First-principles data

Q: What does AM05 give for HfTi2Ta3N6 (Pmm2) (under uniaxial strain of +0.75% in the [001] direction)?
A: The computed band gap is 0.00 eV.

Task: estimate the GGA-PBEsol result for Hf3ZrO8 (P-42m) (-3% uniaxial deformation along [001], cell otherwise fixed).
Answer: computed band gap 4.09 eV

Q: What does HSEsol give for trigonal LaSc3B4O12?
A: The computed band gap is 6.40 eV.

Q: What does RPBE give for KCo2Se2 (I4/mmm) (at 1.5 gigapascals) (remark: doubtful: it relaxed to a cell whose proportions differ from the given one's by over 8%)?
A: The computed band gap is 0.00 eV.

Q: What does GW (G₀W₀@PBE) give for ZnSiN2 (P3m1)?
A: The computed band gap is 1.74 eV.

Task: estimate the PBEsol+SOC result for a freestanding sheet of MgSiTe3.
Answer: computed band gap 0.00 eV

Task: estimate the DFT-LDA result for Sn2Sb2Se5 (Cm) (+2.4% biaxial strain in the (001) plane).
Answer: computed band gap 0.00 eV

Q: What does PBE0 give for W2SSe3 (P3m1)?
A: The computed band gap is 1.94 eV.

Task: estimate the DFT-LDA result for TiWCN (P3m1) (-3% uniaxial deformation along [0001], cell otherwise fixed).
Answer: computed band gap 0.00 eV

Q: What does LDA+U give for rhombohedral bismuth iron oxide (R3c) (under uniaxial strain of +3% in the [0001] direction) (remark: not the ground state)?
A: The computed band gap is 1.54 eV.

Task: estimate the DFT-LDA result for Ti3Ir3Ge2Si (P3).
Answer: computed band gap 0.00 eV

Q: What does r²SCAN give for HfZr3N4 (P-6m2)?
A: The computed band gap is 0.00 eV.

Q: What does HSE03 give for Sc2InN3 (P-3m1) ((0001)-plane biaxial strain: +2.4%)?
A: The computed band gap is 1.99 eV.

Task: estimate the r²SCAN result for L21 MnCu2Al.
Answer: computed band gap 0.00 eV
When MnCu2Al (Fm-3m) is measured, the band gap is 0 eV (Heusler, metallic, no gap).

Q: What does GGA-PBE give for AgIn2 (I4/mmm) (initial structure: I4/mmm)?
A: The computed band gap is 0.00 eV.
Experimentally, AgIn2 (C16, I4/mcm) has a band gap of 0 eV (a metal, no gap).

Task: estimate the DFT-LDA result for ZrTiS4 (P-3m1) ((0001)-plane biaxial strain: +1.2%).
Answer: computed band gap 0.00 eV

Task: estimate the HSE06@PBE result for Rb2PtC2 (P-3m1).
Answer: computed band gap 1.85 eV

Q: What does GGA-PBEsol give for Ga2Al2P3As (Pm)?
A: The computed band gap is 1.17 eV.

Q: What does PBE0@PBE give for wurtzite zinc monoselenide?
A: The computed band gap is 3.21 eV.
In experiments on ZnSe (P63mc), the band gap is 2.8 eV (wurtzite, 300 K, direct).

Task: estimate the r2SCAN0 result for Pb3ZrTi2O9 (P4mm).
Answer: computed band gap 4.16 eV

Q: What does PBE+D3 give for disilver telluride (I4/mmm)?
A: The computed band gap is 0.00 eV.
In experiments on Ag2Te (P21/c), the band gap is 0.06 eV.

Task: estimate the GGA-PBEsol result for CuAu-ordered Ga2AsP ((001)-plane biaxial strain: +3%).
Answer: computed band gap 0.55 eV
As measured, unstrained Ga2AsP (alloy, F-43m) has a band gap of 2.0 eV (300 K).

Task: estimate the GGA-PBEsol result for CuRh2N2Cl2 (R3m) (ε_biax = +2.25% in the (11-20) plane, all other strains zero).
Answer: computed band gap 0.00 eV

Task: estimate the GGA-PBEsol result for Nb2ZrMoO8 (Pmm2) (under uniaxial strain of +3% in the [010] direction).
Answer: computed band gap 0.00 eV

Q: What does GGA-PBE give for Pb2HfSnO6 (P4/mmm) (at 10 gigapascals)?
A: The computed band gap is 2.47 eV.

Task: estimate the GFN1-xTB (tight binding) result for 3R-MoSSe (R3m) (at 1 GPa) (remark: doubtful: it relaxed to a cell whose proportions differ from the given one's by over 8%).
Answer: computed band gap 1.08 eV
Measurements on MoSSe (Janus 1H monolayer, P3m1) find an optical gap of 1.75 eV (monolayer, 77 K, photoluminescence).

Q: What does GGA-PBEsol give for Ca2Br3Cl (Pm) (under uniaxial strain of -1.2% in the [001] direction)?
A: The computed band gap is 4.46 eV.

Task: estimate the HSE result for Ca4GeN4 (P21/c).
Answer: computed band gap 2.46 eV

Q: What does HSE06@PBE give for HfSiO4 (F-43m) (-2.25% biaxial strain in the (001) plane, other dimensions held)?
A: The computed band gap is 6.43 eV.
In experiments on unstrained HfSiO4 (amorphous), the band gap is 6.0 eV.

Task: estimate the HSE03 result for LiTaO3 (R-3c).
Answer: computed band gap 4.53 eV
When LiTaO3 (R3c) is measured, the band gap is 4.71 eV (UV absorption edge).

Task: estimate the GW (G₀W₀@PBE) result for cubic aluminium antimonide (+1% uniaxial deformation along [111], cell otherwise fixed) (remark: doubtful: the k-points may have missed a band edge, or a crossing of bands).
Answer: computed band gap 1.69 eV
Measurements on unstrained AlSb (sphalerite, F-43m) find a band gap of 1.6 eV (298 K).

Q: What does HSE give for stannite Cu2CdSnSe4 (I-42m)?
A: The computed band gap is 0.58 eV.
Experiment gives it a band gap of 0.94 eV (stannite, 300 K, direct, average or recommended value).